First-principles data

scheelite-type WBaO4 was studied in LDA, where its isotropic shear modulus equals 26.5 GPa, its E (polycrystalline average) equals 70.7 GPa, its isotropic transverse contraction ratio equals 0.335, its elastic modulus C11 equals 109 GPa, its elastic modulus C12 equals 73.1 GPa and its elastic modulus C13 equals 50.5 GPa. Experiment gives In2O3 (Ia-3) a band gap of 2.8 eV (cubic). bixbyite In2O3 was studied in BLYP, where its theoretical minimum direct band gap equals 0.80 eV. As measured, BiPS4 (Ibca) has a volume of 24.13 Å³/atom (diffraction). BiPS4 (Ibca, orthorhombic) was studied in PBE, where its volume per atom equals 25.4 Å^3/atom. Measurements on RbBr (Fm-3m) find a bulk modulus of 13.8 GPa. rock-salt RbBr (Fm-3m) was studied in MS2, where its incompressibility equals 14 GPa. CsOs2O6 (Fd-3m) was studied in rVV10, where its net spin moment equals 0.00 μ_B/atom. In the lab, TaKO3 (Pm-3m) shows a C44 of 107.1 GPa. cubic TaKO3 was studied in MS2, where its elastic modulus C33 equals 463 GPa, its elastic modulus C44 equals 105 GPa and its elastic modulus C66 equals 105 GPa. Experiment gives CuO (C2/c) a formation enthalpy of -155 kJ/mol (monoclinic, 298 K). Within BEEF-vdW, monoclinic CuO is found to have an enthalpy of formation of -0.57 eV per atom. Within PBE0, Nb6K4O17 (Pna2_1, orthorhombic) is found to have an enthalpy of formation of -2.69 eV per atom. In the lab, HoIr (Pm-3m) shows a = 3.383 Å (diffraction). Within PBE, HoIr (Pm-3m) is found to have a lattice constant a of 3.410 Å. In the lab, Ag8SiS6 (Pna21) shows a = 15.058, b = 7.436, c = 10.541 Å (298 K, powder XRD, on the paper's own axes). Within revPBE, argyrodite-type Ag8SiS6 (Pna2_1, orthorhombic) (remark: it relaxed far from the starting structure) is found to have a lattice constant a of 15.340 Å, a lattice parameter b of 7.736 Å and a unit-cell parameter c of 10.898 Å. In experiments on AlAs (F-43m), the shear modulus is 42.4 GPa, the Young's modulus is 116 GPa, the Poisson's ratio is 0.26 (zincblende), the C11 is 119.3 GPa (zinc blende, 300 K) and the C12 is 57.2 GPa (zinc blende, 300 K). zinc-blende AlAs (F-43m, cubic) was studied in rev-vdW-DF2, where its isotropic shear modulus equals 40.7 GPa, its E (polycrystalline average) equals 102 GPa, its isotropic transverse contraction ratio equals 0.254, its elastic modulus C11 equals 106 GPa, its elastic modulus C12 equals 50.9 GPa and its elastic modulus C13 equals 50.9 GPa. Within PBE0, hexagonal MnHoO3 (P6_3cm, hexagonal) (remark: 4f moments left out) is found to have a net spin moment of 0.27 μ_B/atom. In the lab, CaCl2 (Pnnm) shows a band gap of 10.5 eV (single crystal, XPS and quantum yield). orthorhombic CaCl2 (Pnnm, orthorhombic) was studied in LDA, where its theoretical band gap equals 5.18 eV. In the lab, Bi4Si3O12 (I-43d) shows a volume of 14.38 Å³/atom (diffraction). eulytite (Bi4Si3O12) was studied in HSE06, where its volume per atom equals 14.6 Å^3/atom. As measured, AlO2H (Pmn21) has a bulk modulus of 152 GPa (powder, static compression). Within r²SCAN0, delta-AlO2H (Pmn2_1, orthorhombic) is found to have an incompressibility of 181 GPa. In experiments on CaB4O7 (P21/c), the formation enthalpy is -3360.3 kJ/mol (single crystal, 298 K). Within optB86b-vdW, CaB4O7 (P2_1/c, monoclinic) is found to have an enthalpy of formation of -2.75 eV per atom.